revPBE+D3(BJ) run on hexagonal GeSiO4 [P6_3mc], at 20 GPa finished: atomic volume = 16.8 A^3/atom
PBE+D3(BJ) run on orthorhombic Ca2Cu [Pnma], +2.4% uniaxial strain along [100] finished: atomic volume = 30.1 A^3/atom
GGA-PBEsol run on rhombohedral Ti2CSi [R-3m] finished: atomic volume = 12.8 A^3/atom
SevenNet-l3i5 (machine-learned potential) run on NaCl-type SnS, +1% biaxial strain in the (001) plane finished: atomic volume = 25.4 A^3/atom; vs measured: unstrained SnS (Fm-3m): volume = 24.39 Å³/atom (diffraction)